SevenNet-0 (machine-learned potential) run on orthorhombic In8P3As5 (Amm2, No. 38), Amm2 ordering, 54% unlike pairs finished: volume = 28.2 Å³/atom
DFT-PBE run on KNbO3 (Amm2), +2% uniaxial strain along [100], other dimensions held (remark: without LO-TO splitting) finished: top optical phonon = 595 cm-1; vs expt.: unstrained KNbO3 (orthorhombic perovskite, Amm2): highest zone-centre phonon = 602 cm⁻¹ (ceramic, 300 K, Raman scattering)
PET-MAD-S 1.6 (machine-learned potential) run on rhombohedral Ge3Si3N8 (R3, No. 146), biaxially strained by +1.6% in the (0001) plane finished: energy relative to the unstrained cell = 9.241 meV/atom, mean in-plane stress, positive in tension = 8.639 GPa
DFT-r2SCAN run on trigonal HfNb3Al2C2 (P3m1, No. 156) finished: energy of formation = -0.68 eV/atom
DFT-PBE run on tetragonal Ca2SbTaO6 (I4/m, No. 87), pressure: 2 GPa finished: hole mass (harmonic mean over directions) = 0.379 m_e
DFT-PBE run on tetragonal GeScSbTe4 (I-4m2, No. 119), +1.5% uniaxial strain parallel to [001] finished: lattice constant a = 6.019 Å, lattice constant c = 12.20 Å, density = 5.632 g/cm³, mean distance to the nearest neighbour = 2.985 Å, shortest distance from Te to its first shell of neighbours = 2.951 Å, longest distance from Te to its first shell of neighbours = 3.086 Å
r2SCAN+rVV10 run on rhombohedral Si5C4Ge (R3m, No. 160) finished: density of states within about 0.2 eV of the Fermi level = 0.175 states/eV per atom
RPBE run on tetragonal Zn5Se2Te3 (I-4m2, No. 119) finished: energy of formation = -0.51 eV/atom